Computed values

Calculations on cubic TiIrCoSi [F-43m, cubic] with DFT-PBEsol (remark: not the ground state) yield a volume of 12.8 Å³/atom.
With BEEF-vdW, we obtain for monoclinic La2H4BrCl [P2/m, monoclinic] an energy of formation of -1.22 eV/atom.
Calculations on rhombohedral Ca4Ga2Al [R-3m, rhombohedral] with DFT-PBEsol yield a volume of 27.0 Å³/atom.
Calculations on a (10-10)-oriented film of RhIn2 (ca. 13 Å thick, outermost indium exchanged for aluminum) with DFT-PBEsol yield a density of states within about 0.2 eV of the Fermi level of 0.425 states/eV per atom.
With DFT-r2SCAN, we obtain for triclinic SrCuO4 (001) [P-1, triclinic] (film thickness 18.4 Å) a work function of 5.05 eV.
Calculations on a Cd atom occupying a Zn lattice site in tetragonal Cu2ZnO4 [I41/amd, tetragonal] (1 out of 4) with DFT-PBEsol (remark: not the ground state) yield a substitution energy of 1.07 eV.
Calculations on Sn substituting for Bi in Sc4BiSe2 [P21/m] (1 in 4) with DFT-r2SCAN yield a substitution energy of -0.07 eV.
With DFT-PBEsol, we obtain for an Au atom occupying a Rh lattice site in rhombohedral Mg2RhAl3 [R-3m, rhombohedral] (1 out of 4) (remark: doubtful) a substitution energy of 1.20 eV.
With DFT-HSE06, we obtain for a neutral Al antisite on the Zn site in orthorhombic ZnCrAlS4 [Imma, orthorhombic] (28-atom cell, μ_i = μ_i(pure element)) (remark: doubtful: it includes the strain energy of another functional's geometry) a defect formation energy of 0.37 eV.
Calculations on Se substituting for Mg in Mg2C [Fm-3m] (6.25% Se) with DFT-HSE06 yield a calculated widest gap near the Fermi level of 0.794 eV and a calculated gap between filled and empty levels of 0.794 eV.
Calculations on monoclinic IrPTe [P21/c, monoclinic] with DFT-r2SCAN yield a lattice constant a of 6.306 Å, a lattice constant b of 6.063 Å, a lattice constant c of 6.249 Å, a density of 10.05 g/cm³, a mean distance to the nearest neighbour of 2.428 Å and a β of the conventional cell of 103.9 °.
With MS1, we obtain for a S atom occupying a N lattice site in antiperovskite PdCu3N (1 out of 8) a density of states within about 0.4 eV of the Fermi level of 0.167 states/eV per atom.
With DFT-HSE06, we obtain for monoclinic Fe4Pt3Pd2 (001) [C2/m, monoclinic] (film thickness 7.7 Å) a density of states within about 0.2 eV of the Fermi level of 0.379 states/eV per atom, a spin polarisation near the Fermi level of -32.01 % and a largest spin moment on one atom of 3.711 μB.
With DFT (LDA), we obtain for a two-dimensional crystal of orthorhombic Ge2SSe [Pmc21, orthorhombic] (1-layer slab) (remark: doubtful) an ionization energy of 4.78 eV. When Ge2SSe (alloy, Pnma) is measured, the ionisation energy is 5.6 eV (XPS).
Calculations on a Mo atom occupying a Ta lattice site in rhombohedral Na2TaBiO6 [R3, rhombohedral] (14.3% Mo-doped) with DFT-r2SCAN yield a lattice constant a of 5.579 Å, a lattice constant c of 13.84 Å, a mean distance from the doped site to its 6 nearest neighbours of 1.919 Å and a change in volume per atom of 0.452 %.
With SCAN+rVV10, we obtain for monoclinic SrGeN2 (001) [P21/c, monoclinic] (film thickness 10.5 Å) (remark: doubtful: it includes the strain energy of another functional's geometry) a surface energy of 1.42 J/m2.